First-principles data

Formula	Space group	System	Functional	Remark	Magnetic moment [μ_B/atom]	observed
magnetite (Fe3O4)	Fd-3m	at 8 GPa	PBEsol	-	0.57	Fe3O4 (inverse spinel, Fd-3m) at ambient pressure: saturation moment per atom 0.586 μB (low temperature)
barium vanadium oxide Ba₃V₂O₇	I4/mmm	-	r2SCAN	-	0.00	-
cubic BaFeO3	Pm-3m	-	HSE06	-	0.80	saturation moment per atom 0.7 μB (cubic perovskite, powder, in a saturating field, magnetisation)
Cr₃NiBi₄ intermetallic	P-3m1	using the Cr₃NiSb₄ cell parameters	LAK	-	1.32	-
FeNi2Ge	P4/mmm	+1% biaxial strain in the (001) plane	r2SCAN	not the ground state	0.87	-
KFeS2O8	C2/m	-	r2SCAN	-	0.00	-
AgCu₂Co₂ intermetallic	R3m	-	PBE	-	0.67	-
ZrFe₄Al₈ intermetallic	I4/mmm	in the ferromagnetic phase	LAK	-	0.54	-
RuCoNi₂Al₅ intermetallic	Pmm2	under 16 GPa	PBEsol	doubtful	0.09	-
CoNi₃ intermetallic	R-3m	uniaxial [0001] strain of -1.5%	WC	-	0.85	unstrained CoNi3 (Fm-3m): saturation moment per atom 0.9 μB (extrapolated to 0 K and infinite field, magnetic induction)
rubidium vanadium arsenide Rb₂VAs	P2₁2₁2₁	-	PBE	-	0.00	-
VWSSe₃	P3m1	+2% (0001) biaxial strain	PBE	-	0.15	-
Fe₂CoNi intermetallic	P4/mmm	uniaxial [100] strain of -2.25%	rev-vdW-DF2	-	1.69	-
iron cobalt nitride Fe₂Co₂N	P4/mmm	under 10 GPa	optB88-vdW	-	1.43	-
Sb₂VFeO₆	R3	-	PBE	not the ground state	0.56	-
IrCo	R-3m	-	r2SCAN	not the ground state	1.29	-
La₂Mn₂O₃Se₂	I4/mmm	AFM stacking of FM (101) layers	PBE	-	0.00	-
RbNiGeO₄	Pna2₁	-	PBE+U	-	0.43	-
cubic double perovskite Ba₂CaOsO₆	-	+0.75% (111) biaxial strain	revPBE	-	0.20	-
cubic CrN	-	-	PBE	not the ground state	1.04	-
potassium vanadium fluoride K₃VF₇	P4/mbm	-	PBE+U	-	0.09	-
Co₆PtNi intermetallic	P-6m2	+2% axial strain along [11-20] at fixed cross-section	BLYP	-	1.37	-
Fe3GeS4O	P-6m2	on the lattice of V3GeS4O	PBE	-	1.26	-
lanthanum cobalt aluminum oxide La₂CoAlO₆	P4/mmm	-	rSCAN	-	0.20	-